{"formula": "NbW2S6", "case": "sheet", "xc": "DFT (LDA)", "unit-cell parameter a [angstrom]": 3.187, "b [angstrom]": 16.58, "⟨dNN⟩ [angstrom]": 2.387, "distance between the outermost atomic planes [angstrom]": 3.109, "shortest Nb nearest-neighbour distance [angstrom]": 2.418, "maximum distance from Nb to its first-shell neighbors [angstrom]": 2.447}
{"formula": "InGa2B2P5", "sg": "I-4m2", "case": "-1% equibiaxial strain in (001)", "xc": "DFT-PBEsol", "unit-cell parameter a [angstrom]": 3.542, "c-axis lattice parameter [angstrom]": 27.04, "calculated density [g/cm³]": 4.218, "⟨dNN⟩ [angstrom]": 2.169, "shortest P nearest-neighbour distance [angstrom]": 2.055, "maximum distance from P to its first-shell neighbors [angstrom]": 2.305}
{"formula": "AlB3N4", "sg": "Pmm2", "case": "at 1.5 GPa", "xc": "PBE+D3(BJ)", "unit-cell parameter a [angstrom]": 2.636, "b [angstrom]": 6.109, "c-axis lattice parameter [angstrom]": 4.708, "calculated density [g/cm³]": 2.528, "⟨dNN⟩ [angstrom]": 1.498}
{"formula": "Hf2V2CN3", "sg": "C2/m", "case": "+2% equibiaxial strain in (100)", "xc": "DFT-r2SCAN", "unit-cell parameter a [angstrom]": 10.18, "b [angstrom]": 3.156, "c-axis lattice parameter [angstrom]": 5.413, "calculated density [g/cm³]": 9.939, "⟨dNN⟩ [angstrom]": 2.092, "shortest V nearest-neighbour distance [angstrom]": 2.028}
{"formula": "PdCoOSe", "sg": "R3m", "xc": "DFT-PBE", "unit-cell parameter a [angstrom]": 3.174, "c-axis lattice parameter [angstrom]": 20.00, "calculated density [g/cm³]": 7.431, "⟨dNN⟩ [angstrom]": 2.086}
{"formula": "CdZn2S3", "sg": "Imm2", "case": "-0.5% equibiaxial strain in (100)", "xc": "DFT-PBE", "unit-cell parameter a [angstrom]": 3.958, "b [angstrom]": 11.82, "c-axis lattice parameter [angstrom]": 5.600, "calculated density [g/cm³]": 4.299, "⟨dNN⟩ [angstrom]": 2.383, "shortest S nearest-neighbour distance [angstrom]": 2.349}
{"formula": "Sr2Hf2SiCl5", "sg": "Immm", "case": "+1% equibiaxial strain in (010)", "xc": "DFT-PBEsol", "unit-cell parameter a [angstrom]": 3.934, "b [angstrom]": 7.487, "c-axis lattice parameter [angstrom]": 16.18, "calculated density [g/cm³]": 5.140, "⟨dNN⟩ [angstrom]": 2.673, "shortest Si nearest-neighbour distance [angstrom]": 2.542}
{"formula": "CaTiMoO6", "sg": "P312", "case": "under uniaxial strain of -2% in the [0001] direction", "xc": "DFT-r2SCAN", "unit-cell parameter a [angstrom]": 5.141, "c-axis lattice parameter [angstrom]": 4.900, "calculated density [g/cm³]": 4.145, "⟨dNN⟩ [angstrom]": 1.970, "shortest Mo nearest-neighbour distance [angstrom]": 1.915, "maximum distance from Mo to its first-shell neighbors [angstrom]": 1.915}
{"formula": "Ti9Nb", "sg": "P-6m2", "case": "at 20 GPa", "xc": "DFT-r2SCAN", "unit-cell parameter a [angstrom]": 2.801, "c-axis lattice parameter [angstrom]": 22.51, "calculated density [g/cm³]": 5.687, "⟨dNN⟩ [angstrom]": 2.748, "shortest Nb nearest-neighbour distance [angstrom]": 2.801, "maximum distance from Nb to its first-shell neighbors [angstrom]": 2.865}
{"formula": "Ti2V2Si3Ge", "sg": "Pmmm", "xc": "DFT-r2SCAN", "unit-cell parameter a [angstrom]": 3.459, "b [angstrom]": 4.325, "c-axis lattice parameter [angstrom]": 7.477, "calculated density [g/cm³]": 5.263, "⟨dNN⟩ [angstrom]": 2.537}
{"formula": "Na3VAs2", "sg": "Ibam", "xc": "DFT-PBE", "unit-cell parameter a [angstrom]": 6.860, "b [angstrom]": 13.67, "c-axis lattice parameter [angstrom]": 6.027}
{"formula": "Sr2Cu3O4Br2", "sg": "I4/mmm", "case": "under uniaxial strain of +1% in the [001] direction", "xc": "DFT-PBEsol", "unit-cell parameter a [angstrom]": 5.444, "c-axis lattice parameter [angstrom]": 13.49, "calculated density [g/cm³]": 4.897, "⟨dNN⟩ [angstrom]": 2.274, "shortest Sr nearest-neighbour distance [angstrom]": 2.606, "maximum distance from Sr to its first-shell neighbors [angstrom]": 2.606, "experiment": "unstrained Sr2Cu3O4Br2 (I4/mmm): a = 5.489, c = 13.306 Å (diffraction)"}
{"formula": "Y2ScNbO7", "sg": "Cm", "case": "+2.4% equibiaxial strain in (010)", "xc": "DFT-PBE", "unit-cell parameter a [angstrom]": 6.993, "b [angstrom]": 9.291, "c-axis lattice parameter [angstrom]": 5.630, "calculated density [g/cm³]": 3.950, "⟨dNN⟩ [angstrom]": 1.985, "shortest O nearest-neighbour distance [angstrom]": 1.834}
{"formula": "ordered CdSe0.2Te0.8", "sg": "I-4", "xc": "DFT-PBEsol", "unit-cell parameter a [angstrom]": 10.10, "c-axis lattice parameter [angstrom]": 6.389, "calculated density [g/cm³]": 5.866, "⟨dNN⟩ [angstrom]": 2.720, "shortest Te nearest-neighbour distance [angstrom]": 2.793, "maximum distance from Te to its first-shell neighbors [angstrom]": 2.804}
{"formula": "K3Sb", "sg": "P63/mmc", "case": "at 4 GPa", "xc": "DFT-r2SCAN", "unit-cell parameter a [angstrom]": 5.713, "c-axis lattice parameter [angstrom]": 9.987, "calculated density [g/cm³]": 2.813, "⟨dNN⟩ [angstrom]": 3.284, "shortest Sb nearest-neighbour distance [angstrom]": 3.298, "maximum distance from Sb to its first-shell neighbors [angstrom]": 3.681, "experiment": "K3Sb (Na3As type, P63/mmc) at ambient pressure: a = 6.025, c = 10.693 Å; K3Sb (hexagonal, P63/mmc) at ambient pressure: density 2.35 g/cm³ (calculated from crystal structure)"}
{"formula": "BaSrHf2O6", "sg": "P4/mmm", "xc": "DFT-PBEsol", "unit-cell parameter a [angstrom]": 4.121, "c-axis lattice parameter [angstrom]": 8.241, "calculated density [g/cm³]": 8.044, "⟨dNN⟩ [angstrom]": 2.223}
{"formula": "InAl3P2As2", "sg": "R3m", "case": "at 2 GPa", "xc": "DFT-PBEsol", "unit-cell parameter a [angstrom]": 3.981, "c-axis lattice parameter [angstrom]": 77.95, "calculated density [g/cm³]": 3.795, "⟨dNN⟩ [angstrom]": 2.397, "shortest In nearest-neighbour distance [angstrom]": 2.481, "maximum distance from In to its first-shell neighbors [angstrom]": 2.601}
{"formula": "Ga6Al2P7As", "sg": "P3m1", "xc": "DFT-r2SCAN", "unit-cell parameter a [angstrom]": 3.865, "c-axis lattice parameter [angstrom]": 25.49, "calculated density [g/cm³]": 3.848, "⟨dNN⟩ [angstrom]": 2.370}
{"formula": "Ti3Nb2Cr3N8", "sg": "Pm", "xc": "DFT-PBEsol", "unit-cell parameter a [angstrom]": 5.216, "b [angstrom]": 2.989, "c-axis lattice parameter [angstrom]": 9.685, "calculated density [g/cm³]": 6.682, "⟨dNN⟩ [angstrom]": 2.067, "cell angle beta (conventional cell) [deg]": 100.5}
{"formula": "Mn5NiP4", "sg": "Cmc21", "xc": "DFT-PBE", "unit-cell parameter a [angstrom]": 3.318, "b [angstrom]": 12.47, "c-axis lattice parameter [angstrom]": 11.40}
{"formula": "alpha-GeS", "case": "+1.2% equibiaxial strain in (100)", "xc": "rev-vdW-DF2", "unit-cell parameter a [angstrom]": 10.55, "b [angstrom]": 3.732, "c-axis lattice parameter [angstrom]": 4.331, "calculated density [g/cm³]": 4.080, "⟨dNN⟩ [angstrom]": 2.455, "shortest S nearest-neighbour distance [angstrom]": 2.455, "experiment": "GeS (Pnma): a = 10.481, b = 3.646, c = 4.299 Å (diffraction, on the paper's own axes); unstrained GeS (orthorhombic, Pnma): density 4.24 g/cm³ (single crystal, calculated from X-ray cell)"}
{"formula": "ZrRuN2", "sg": "R-3m", "case": "+1% equibiaxial strain in (0001)", "xc": "DFT-PBE", "unit-cell parameter a [angstrom]": 3.351, "c-axis lattice parameter [angstrom]": 13.35, "calculated density [g/cm³]": 8.451, "⟨dNN⟩ [angstrom]": 2.212, "shortest N nearest-neighbour distance [angstrom]": 2.190, "maximum distance from N to its first-shell neighbors [angstrom]": 2.277}
{"formula": "KZnP", "sg": "P63/mmc", "case": "+1% biaxial strain in the (0001) plane", "xc": "DFT-PBE", "unit-cell parameter a [angstrom]": 4.135, "calculated density [g/cm³]": 2.990, "⟨dNN⟩ [angstrom]": 2.754, "shortest K nearest-neighbour distance [angstrom]": 3.486, "maximum distance from K to its first-shell neighbors [angstrom]": 3.486, "experiment": "unstrained KZnP (P63/mmc): a = 4.09, c = 10.14 Å (diffraction)"}
{"formula": "NiAg", "sg": "R-3m", "case": "at 1.5 GPa", "xc": "DFT-PBEsol", "unit-cell parameter a [angstrom]": 2.685, "c-axis lattice parameter [angstrom]": 12.91, "calculated density [g/cm³]": 10.29, "⟨dNN⟩ [angstrom]": 2.653, "average Ag-site bond length (12 nearest neighbors) [angstrom]": 2.669}